Simulation summary

PBEsol run on BaSrSnTiO₆ in Pmmm, No. 47, +0.5% strain applied along the [001] axis finished: volume = 13.0 Å³/atom
LDA run on GeSi₂ in Imm2, No. 44, +1.6% (001) biaxial strain (remark: without LO-TO splitting) finished: top optical phonon = 479 cm-1
PBEsol run on YBiV2O8 in I-4m2, +3% biaxial strain in the (110) plane finished: energy relative to the unstrained cell = 11.55 meV/atom, mean in-plane stress, positive in tension = 4.542 GPa
MACE-MPA-0 (machine-learned potential) run on La₄Ti₃O₁₂ in R-3, No. 148 finished: volume = 12.5 Å³/atom; vs experimental value: volume 12.33 Å³/atom (diffraction)
PBE run on YLuO₃ in P3m1, No. 156, +1.5% (0001) biaxial strain finished: volume = 13.6 Å³/atom
LDA run on rhombohedral barium metatitanate finished: volume = 12.4 Å³/atom; vs experimental value: volume 12.85 Å³/atom (diffraction)
HSE06@PBE run on cubic lanthanum aluminium oxide, +0.8% (001) biaxial strain finished: theoretical band gap = 5.02 eV; vs experimental value: unstrained LaAlO3 (perovskite): band gap 5.6 eV (d-state bandgap)
PBE run on K2NiF4-type distrontium titanate finished: volume = 14.0 Å³/atom; vs experimental value: volume 13.58 Å³/atom (diffraction)
PBEsol run on TlInS2-III in P63/mmc finished: energy of formation = -0.56 eV/atom
HSEsol run on LiScF₄ (lithium scandium tetrafluoride) in R-3m, No. 166, applied [0001]–[1-100] shear of +3% finished: theoretical smallest direct gap = 8.244 eV
LDA run on Sn₂PbSi in P-4m2, No. 115, at the lattice parameters of Sn₂GeSi finished: density of states within about 0.2 eV of the Fermi level = 0.075 states/eV per atom
PW91 run on delta′-niobium(III) nitride finished: density of states within about 0.2 eV of the Fermi level = 0.205 states/eV per atom, mean Fermi velocity = 4.478 10⁵ m/s, energy relative to the rocksalt structure = -151.2 meV/atom
GW (G₀W₀@PBE) run on ScYAl₂O₆ in P-3m1, No. 164, -3% (0001) biaxial strain finished: theoretical smallest direct gap = 6.241 eV
HSE06@PBE run on Al₃InP₄ in Amm2, No. 38 finished: theoretical band gap = 2.10 eV
HSE06@PBE run on GeSiO4 in P-3m1 finished: theoretical band gap = 5.56 eV
PBE run on La₂YLuO₆ in Pm, No. 6 finished: volume = 15.3 Å³/atom
PBE run on Zn₆STe₅ in Cm, No. 8 finished: theoretical band gap = 0.78 eV
PBEsol run on Ce₂HfO₆ in P-3m1, No. 164 finished: theoretical band gap = 1.71 eV
BLYP run on cubic CaVO₃, at 2.5 GPa finished: density of states within about 0.2 eV of the Fermi level = 0.338 states/eV per atom, spin polarisation near the Fermi level = 14.76 %, largest spin moment on one atom = 0.320 μB
MACE-MPA-0 (machine-learned potential) run on CrNbO4 in Cmmm, +1.5% uniaxial strain along [010] finished: volume = 11.5 Å³/atom
MACE-MPA-0 (machine-learned potential) run on NaPt2S3 in R-3m (remark: without LO-TO splitting) finished: top optical phonon = 323 cm-1
PBEsol run on ZrGe2Si3N8 in Pm finished: mean distance from the Zr site to its 4 nearest neighbours = 2.002 Å
PET-MAD-S 1.6 (machine-learned potential) run on Ga3Al3N5P in P3m1, -1% uniaxial strain along [1-100] finished: volume = 12.0 Å³/atom
optB88-vdW run on Nb₃AlC₂ in P6₃/mmc, No. 194, +1% (0001) biaxial strain finished: density of states within about 0.4 eV of the Fermi level = 0.326 states/eV per atom